Calculated properties

CaH₂F₄ in No. 70 was studied in HSE06 hybrid DFT, where its calculated band gap Eg equals 10.00 eV.

Within r2SCAN meta-GGA, In₂GaAs₃(110) surface in No. 20 (11.3 Å thick film) is found to have a calculated Eg (direct) of 1.142 eV.

Within r2SCAN meta-GGA, Ba₄In₃GaBi₄ in No. 156 is found to have a directionally averaged hole effective mass (harmonic mean) of 0.262 m_e and a mixing enthalpy with respect to P3m1 BaGaBi and P3m1 BaInBi of 4.008 meV/atom.

Sr₂Cu(101) surface in No. 140 (5.1 Å thick film) was studied in DFT (PBEsol), where its specific surface energy equals 0.42 J m-2.

Within HSE06 hybrid DFT, a neutral vacant Ti site (12-fold site) in Ti₆CoS₂ in No. 157 (relative to the pure elements, supercell of 27 atoms) (remark: doubtful: it includes the strain energy of another functional's geometry) is found to have a ΔEf of 2.44 eV.

CsRbCd₂P₂(11-20) surface in No. 164 (8.8 Å thick film) was studied in HISS, where its ionization energy equals 3.94 eV.

A two-dimensional crystal of ordered In₀.₂₅Ga₀.₇₅Se was studied in HISS, where its calculated width of the largest electronic gap close to EF equals 2.949 eV and its calculated occupied-unoccupied gap equals 2.949 eV.

Be₈PO₇ in No. 8 (distant dopant pair) was studied in r2SCAN meta-GGA (remark: doubtful), where its net spin magnetization integrated over the cell equals 0.000 μB and its maximum site-projected spin moment equals 0.273 μB.

The (11-20) surface of InSnBi in P3m1 (5.1 Å film) was studied in HSE06 hybrid DFT (remark: doubtful: it includes the strain energy of another functional's geometry), where its specific surface energy equals 0.29 J m-2.

Within DFT-LDA, Mg₄NiAu₂(10-10) surface in No. 166 (6.4 Å thick film) (remark: doubtful: it includes the strain energy of another functional's geometry) is found to have a specific surface energy of 1.25 J m-2.

HfCu₂Al(10-10) surface in No. 194 (10.8 Å thick film) was studied in DFT (PBEsol), where its specific surface energy equals 2.53 J m-2.

Within DFT (PBEsol), the (110) surface of FeGaAl in I4mm (10.7 Å film) (remark: doubtful) is found to have a specific surface energy of 1.65 J m-2.

MgFe₂ in No. 194 was studied in PBEsol+DMFT, where its largest long-lived d-shell local moment in the paramagnetic state equals 1.746 μB, its max. instantaneous d moment equals 2.318 μB and its m*/m_band equals 4.049.

A substitutional Cd impurity at the Ti site in InCoTiS₃ in No. 11 (sublattice concentration 1/6) was studied in DFT (PBEsol), where its cell length a equals 8.160 Å, its b-axis lattice constant equals 3.473 Å, its lattice parameter c equals 8.550 Å, its average distance from the dopant site to its 8 nearest neighbors equals 2.712 Å and its volume change per atom equals 1.447 %.

Zr₄Pd₄In₂BiSb in No. 82 was studied in PET-OMAD-S (machine-learned potential), where its bulk modulus B0 equals 118 GPa.

A substitutional Pd impurity at the Y site in Y₂C₃N₆ in No. 2 (sublattice concentration 1/6) was studied in vdW-DF2, where its calculated width of the largest electronic gap close to EF equals 1.302 eV and its calculated occupied-unoccupied gap equals 0.000 eV.

Within DFT (PBEsol), YRu₂GeSi(100) surface in No. 107 (8.3 Å thick film) is found to have a density of states within about 0.2 eV of the Fermi energy of 0.803 states/eV per atom.

Within r2SCAN meta-GGA, SrCuO₂ in No. 63 is found to have a density of states within about 0.4 eV of the Fermi energy of 0.177 states/eV per atom.

A substitutional Zn impurity at the Ni site in Rh₇Ni in No. 225 (sublattice concentration 1/4) was studied in DFT (PBEsol), where its density of states within about 0.4 eV of the Fermi energy equals 1.357 states/eV per atom, its spin polarisation of the electronic states near the Fermi level equals -4.40 %, its net spin magnetization integrated over the cell equals 6.905 μB and its maximum site-projected spin moment equals 0.883 μB.

As₂SSe₂ in No. 12 was studied in r2SCAN+D4, where its energy at which optical absorption first reaches 10 per micrometre equals 1.217 eV, its reflectivity at 589 nm equals 56.83 %, its refractive index n (λ = 589 nm) equals 5.394, its optical extinction coefficient at a wavelength of 589 nm equals 3.015, its refractive index n (λ = 193 nm) equals 0.618 and its optical extinction coefficient at a wavelength of 193 nm equals 1.497. In experiments on As2SSe2 (amorphous), the refractive index is 2.7 (at 1550 nm).

A substitutional I impurity at the Te site (5-fold site) in La₄Te₇ in No. 35 (sublattice concentration 1/21) was studied in PET-MAD-S 1.6 (machine-learned potential), where its substitution energy equals -0.14 eV.

YAu in No. 11 was studied in SCAN+rVV10, where its density of states within about 0.4 eV of the Fermi energy equals 0.663 states/eV per atom.

Within HSE06 hybrid DFT, ZrPdSn in No. 62 is found to have a calculated band gap Eg of 0.00 eV.

SrTl₃(111) surface in No. 221 (8.4 Å thick film) was studied in HSE06 hybrid DFT, where its density of states within about 0.2 eV of the Fermi energy equals 0.644 states/eV per atom.

Within r2SCAN meta-GGA, the (110) surface of ZrIrCuAl in F-43m (8.9 Å film) is found to have a WF of 3.91 eV.

CsRb4Br5 in Immm was studied in r2SCAN meta-GGA, where its electron effective mass equals 0.39 m_e.

A neutral Si vacancy (next to 2 Hf, 9 Si and 3 Ti) in Hf2TiNbSi8 in C222 (36-atom cell, from the pure elements) was studied in rev-vdW-DF2 (remark: doubtful: it includes the strain energy of another functional's geometry), where its ΔEf equals 2.12 eV.

Within vdW-DF2, Hf₃Ti₃GeSi₂(10-10) surface in No. 189 (18.1 Å thick film) is found to have a WF of 4.21 eV.

Li substituting for Sn in alpha-PbO2-type SnO2 in Pbcn (1 in 16) was studied in r2SCAN meta-GGA (remark: doubtful: the cell isn't fully relaxed), where its calculated width of the largest electronic gap close to EF equals 1.180 eV and its calculated occupied-unoccupied gap equals 0.440 eV. As measured, SnO2 (Pbcn) has a band gap of 3.74 eV (film, optical transmission).

A neutral vacant Se site (site 2 of 2) in Y₂Se₃ (diyttrium triselenide) in No. 12 (supercell size: 30 atoms) was studied in HSE06 hybrid DFT (remark: doubtful: the moment doesn't fit the electron count, so bands are partly filled on this k-mesh), where its calculated width of the largest electronic gap close to EF equals 1.134 eV, its calculated occupied-unoccupied gap equals 0.000 eV, its net spin magnetization integrated over the cell equals 0.500 μB and its maximum site-projected spin moment equals 0.049 μB.

YSc₄ in No. 139 was studied in r2SCAN meta-GGA, where its density of states within about 0.4 eV of the Fermi energy equals 1.784 states/eV per atom.

Within r2SCAN meta-GGA, a neutral vacant Ge site (5-fold site) in SrMg₄Ge₃ in No. 123 (relative to the pure elements, supercell of 32 atoms) is found to have a ΔEf of 1.89 eV.